- Sb2Te3 (space group P-3m1), +3% uniaxial strain along [1-100]: rev-vdW-DF2 V/N 33.9 Å³ per atom [experimental value: unstrained Sb2Te3 (R-3m): volume = 31.24 Å³/atom (diffraction)]
- V2GaC MAX phase, under biaxial strain of +1% in the (0001) plane: DFT (r2SCAN) V/N 11.9 Å³ per atom
- tetragonal indium(II) selenide (space group I4/mmm), under biaxial strain of -1% in the (110) plane: PET-MAD-S 1.6 (machine-learned potential) V/N 24.5 Å³ per atom
- Ru2NiGeSi2 (space group P4/mmm): optB86b-vdW V/N 12.6 Å³ per atom